Calculated properties

GGA-PBEsol run on cubic Li2CuSn in F-43m, no. 216, at the lattice parameters of Li2AuSn finished: softest optical mode frequency at q = 0 (negative if unstable) = 113.4 cm-1
GGA-PBE run on hexagonal Zr3O in P6322, no. 182, -0.5% [11-20] uniaxial strain finished: cell volume per atom = 18.0 Å^3/atom [experimental value: unstrained Zr3O (R-3c): volume 17.83 Å³/atom (diffraction)]
DFT-LDA run on tetragonal AgCuAl2 in P4mm, no. 99, +3% [100] uniaxial strain finished: DOS within ~0.2 eV of E_F = 0.369 states/eV per atom
PBE+D3(BJ) run on tetragonal SrAl4 in I4/mmm, no. 139 finished: softest optical mode frequency at q = 0 (negative if unstable) = 67.10 cm-1